First-principles data

## Pb3Zn2Se5 [R3m]
r2SCAN+rVV10 results
atomic volume: 27 Å^3/atom

## SbGa3N3As [P3m1]
DFT (PBEsol) results
atomic volume: 16 Å^3/atom

## In4N3As [P3m1], -2.4% uniaxial strain along [0001]
DFT (PBEsol) results
atomic volume: 18 Å^3/atom

## Li3AgAu2At6 [P31m]
DFT (PBEsol) results
atomic volume: 35 Å^3/atom

## LaLuV2O8 [I-4m2]
rMS-RPBEl results
atomic volume: 14 Å^3/atom

## CoMn2Ni [P4/mmm]
DFT (LDA) results
remark: not the ground state; doubtful
atomic volume: 10 Å^3/atom

## rock-salt TaC [Fm-3m]
DFT (LDA) results
atomic volume: 11 Å^3/atom
measured: volume = 11.04 Å³/atom (diffraction)

## Mg2PtZn [Fm-3m]
PET-MAD-S 1.6 (machine-learned potential) results
atomic volume: 16 Å^3/atom

## Cs2AuH5 [I4mm]
PBEsol+D3 results
atomic volume: 22 Å^3/atom

## half-Heusler TiCoSb, -2% uniaxial strain along [110]
DFT (PBEsol) results
atomic volume: 16 Å^3/atom

## In2Al3As3P2 [R3m], +1% biaxial strain in the (0001) plane
DFT (PBEsol) results
atomic volume: 24 Å^3/atom

## VRuCoSi3 [R3m]
SevenNet-l3i5 (machine-learned potential) results
atomic volume: 14 Å^3/atom

## TaVPt6 [Cmmm], +2.4% biaxial strain in the (001) plane
hybrid DFT (HSE06) results
atomic volume: 16 Å^3/atom

## TaNb [Fd-3m]
MS0 results
atomic volume: 18 Å^3/atom

## CsGaSbH [P3m1]
LAK results
atomic volume: 30 Å^3/atom

## LaAlSn [P-6m2]
vdW-DF3-opt1 results
atomic volume: 26 Å^3/atom

## RbBrCl2 [R-3m]
PET-MAD-S 1.6 (machine-learned potential) results
atomic volume: 31 Å^3/atom

## TiSnSe4 [P-3m1]
optB86b-vdW results
atomic volume: 24 Å^3/atom

## Zr2InMg [P4/mmm]
SG4 results
atomic volume: 22 Å^3/atom

## RuRhCdSn [F-43m]
hybrid DFT (HSE06) results
atomic volume: 16 Å^3/atom

## GaScAl3N5 [P1]
hybrid DFT (HSE06) results
atomic volume: 11 Å^3/atom

## CdZnTe2 [Pmm2], +1% biaxial strain in the (001) plane
DFT (r2SCAN) results
atomic volume: 32 Å^3/atom

## Mn3GaC [Pm-3m]
DFT (PBEsol) results
atomic volume: 11 Å^3/atom
measured: volume = 11.83 Å³/atom (diffraction)

## Sn2S3Se [C2/m]
r2SCAN+D3(BJ) results
atomic volume: 24 Å^3/atom

## ZrNb2AlC2 [P63/mmc]
PET-OMAD-S (machine-learned potential) results
atomic volume: 14 Å^3/atom

## hexagonal Mg3BN3, -1.5% biaxial strain in the (0001) plane
DFT (PBEsol) results
atomic volume: 12 Å^3/atom
measured: unstrained Mg3BN3 (P63/mmc): volume = 12.46 Å³/atom (diffraction)

## Cd2SnO4 [Pbam], +1.5% uniaxial strain along [001]
PET-MAD-S 1.6+D3(BJ) (machine-learned potential) results
atomic volume: 13 Å^3/atom
measured: unstrained Cd2SnO4 (Pbam): volume = 12.51 Å³/atom (diffraction)

## VNi6Bi [P4/mmm], -1% biaxial strain in the (001) plane
N12 results
atomic volume: 12 Å^3/atom

## In2AlGaP3As [Cm], -0.5% biaxial strain in the (010) plane
GFN1-xTB (tight binding) results
atomic volume: 24 Å^3/atom

## Ga2BAlN3As [Pm]
BLYP results
atomic volume: 13 Å^3/atom

## Mg3ZnO4 [P-43m], at 8 GPa
rigid-ion Morse (force field) results
atomic volume: 11 Å^3/atom

## CuAl3 [P2_1/m]
DFT (PBEsol) results
atomic volume: 15 Å^3/atom